First-principles data

With rev-vdW-DF2, we obtain for ordered GeSe0.5S0.5 (P2_1/m, monoclinic) a calculated band gap of 0.40 eV. When GeSe0.5S0.5 (alloy, Pnma) is measured, the band gap is 1.38 eV (polarised absorption and photoreflectance).

With r2SCAN, we obtain for BaB2C4 (P-6, hexagonal) a calculated band gap of 0.25 eV.